{"formula": "strontium metasilicate (SrSiO3)", "sg": "P-1", "case": "Sn replacing Si (SnSi) (site 3 of 3), 1 out of 6", "xc": "r2SCAN+rVV10", "computed widest gap near the Fermi level [eV]": 3.722, "computed gap between filled and empty levels [eV]": 3.722}
{"formula": "wolframite-type indium vanadate", "case": "Hf replacing In (Hf_In), 1 out of 4", "xc": "HSEsol", "remark": "doubtful", "computed widest gap near the Fermi level [eV]": 1.530}
{"formula": "sillimanite (Al2SiO5)", "case": "C replacing O (CO) (next to 1 Al and 1 Si), 1 out of 20", "xc": "r2SCANh", "computed widest gap near the Fermi level [eV]": 3.220, "computed gap between filled and empty levels [eV]": 3.220, "net spin moment of the cell [μB]": 2, "largest spin moment on one atom [μB]": 0.836, "measured": "undoped Al2SiO5 (Pnma): band gap = 9.1 eV (single crystal, XPS valence edge plus core-level electron energy loss onset)"}
{"formula": "BaSr4O5", "sg": "C2/m", "case": "Se substituting for O (next to 2 Ba and 4 Sr), 6.67% Se", "xc": "r2SCAN+D4", "computed widest gap near the Fermi level [eV]": 3.106, "computed gap between filled and empty levels [eV]": 3.106}
{"formula": "Ge13Si3", "sg": "R3m", "xc": "hybrid DFT (HSE06)", "computed widest gap near the Fermi level [eV]": 0.945, "computed gap between filled and empty levels [eV]": 0.945}
{"formula": "Mg4Zn8S11N", "sg": "Cm", "xc": "BEEF-vdW", "computed widest gap near the Fermi level [eV]": 2.406, "computed gap between filled and empty levels [eV]": 0.000}
{"formula": "GaBiO4", "sg": "Cmmm", "case": "S replacing O (SO) (next to 1 Bi and 2 Ga), 1 out of 16", "xc": "DFT (r2SCAN)", "computed widest gap near the Fermi level [eV]": 1.333}
{"formula": "WMo3Se6Te2", "sg": "Cm", "case": "neutral Se vacancy (site 6 of 6), 24-atom cell", "xc": "TM", "computed widest gap near the Fermi level [eV]": 0.348, "computed gap between filled and empty levels [eV]": 0.348}
{"formula": "MgCd4S3Te2", "sg": "I-4m2", "case": "neutral Te monovacancy (VTe), 30-atom host supercell", "xc": "hybrid DFT (HSE06)", "computed widest gap near the Fermi level [eV]": 1.646, "computed gap between filled and empty levels [eV]": 1.646}
{"formula": "W2STe3", "sg": "Pmn2_1", "case": "neutral W monovacancy (VW) (next to 3 S and 3 Te), 24-atom host supercell", "xc": "hybrid DFT (HSE06)", "computed widest gap near the Fermi level [eV]": 0.344, "computed gap between filled and empty levels [eV]": 0.344}
{"formula": "GaAl3P3As", "sg": "Pm", "case": "neutral antisite Al on the P sublattice (AlP) (next to 3 Al and 1 Ga), 32-atom host supercell", "xc": "hybrid DFT (HSE06)", "remark": "doubtful: the moment doesn't fit the electron count, so bands are partly filled on this k-mesh", "computed widest gap near the Fermi level [eV]": 0.317, "computed gap between filled and empty levels [eV]": 0.000, "net spin moment of the cell [μB]": 1, "largest spin moment on one atom [μB]": 0.090}
{"formula": "Rb3TaS2Se2", "sg": "Fmm2", "case": "neutral Xe at an interstitial site (Xe_i), 32-atom host supercell", "xc": "hybrid DFT (HSE06)", "computed widest gap near the Fermi level [eV]": 3.264, "computed gap between filled and empty levels [eV]": 3.264}
{"formula": "alpha-strontium cyanamide", "xc": "HSE12", "computed widest gap near the Fermi level [eV]": 5.191, "computed gap between filled and empty levels [eV]": 5.191}
{"formula": "MgZn3S3Te", "sg": "Pm", "case": "neutral Zn monovacancy (VZn) (site 2 of 3), 32-atom host supercell", "xc": "hybrid DFT (HSE06)", "remark": "doubtful: the moment doesn't fit the electron count, so bands are partly filled on this k-mesh", "computed widest gap near the Fermi level [eV]": 2.182, "computed gap between filled and empty levels [eV]": 0.000, "net spin moment of the cell [μB]": 1, "largest spin moment on one atom [μB]": 0.271}
{"formula": "Zr2S3Se", "case": "free-standing 2D crystal", "xc": "r2SCAN+D3(BJ)-ATM", "computed widest gap near the Fermi level [eV]": 1.225, "computed gap between filled and empty levels [eV]": 1.225}
{"formula": "Ca2Bi2O7", "sg": "Imma", "case": "Zr replacing Bi (ZrBi) (site 1 of 2), 1 out of 8", "xc": "hybrid DFT (HSE06)", "computed widest gap near the Fermi level [eV]": 1.125, "computed gap between filled and empty levels [eV]": 0.542, "net spin moment of the cell [μB]": 1, "largest spin moment on one atom [μB]": 0.414}
{"formula": "monoclinic AlNbO4", "sg": "C2/m", "case": "Re substituting for Nb, 1 in 6", "xc": "DD-PBE0", "computed widest gap near the Fermi level [eV]": 3.265, "computed gap between filled and empty levels [eV]": 3.265, "net spin moment of the cell [μB]": 2, "largest spin moment on one atom [μB]": 0.936}
{"formula": "SiO2", "sg": "P1", "case": "Nb substituting for Si (site 2 of 4), 1 in 16", "xc": "r2SCANh", "computed widest gap near the Fermi level [eV]": 4.003, "computed gap between filled and empty levels [eV]": 2.407, "net spin moment of the cell [μB]": 1, "largest spin moment on one atom [μB]": 0.465, "measured": "undoped SiO2 (amorphous, fused silica): band gap = 9.0 eV (298 K)"}
{"formula": "MgHgSeTe", "sg": "Pmm2", "xc": "HLE17", "computed widest gap near the Fermi level [eV]": 1.034, "computed gap between filled and empty levels [eV]": 1.034}
{"formula": "LuSeO3Cl", "sg": "Pnma", "xc": "DFT (r2SCAN)", "computed widest gap near the Fermi level [eV]": 4.926, "computed gap between filled and empty levels [eV]": 4.926}
{"formula": "Cd2Zn4S3Se3", "sg": "Pm", "case": "Hg replacing Zn (HgZn) (site 1 of 4), 1 out of 8", "xc": "hybrid DFT (HSE06)", "computed widest gap near the Fermi level [eV]": 1.950, "computed gap between filled and empty levels [eV]": 1.950}
{"formula": "dipotassium diselenide (KSe)", "sg": "P-62m", "case": "Cs replacing K (CsK) (site 1 of 2), 1 out of 18", "xc": "LMBJ", "computed widest gap near the Fermi level [eV]": 1.837, "computed gap between filled and empty levels [eV]": 1.837}
{"formula": "Sn5O6", "sg": "P2_1/c", "case": "Tl replacing Sn (TlSn) (site 1 of 3), Tl doping level: 5%", "xc": "hybrid DFT (HSE06)", "computed widest gap near the Fermi level [eV]": 1.695, "computed gap between filled and empty levels [eV]": 0.000}
{"formula": "MgZn2SSe2", "sg": "Imm2", "xc": "hybrid DFT (HSE06)", "computed widest gap near the Fermi level [eV]": 2.876, "computed gap between filled and empty levels [eV]": 2.876}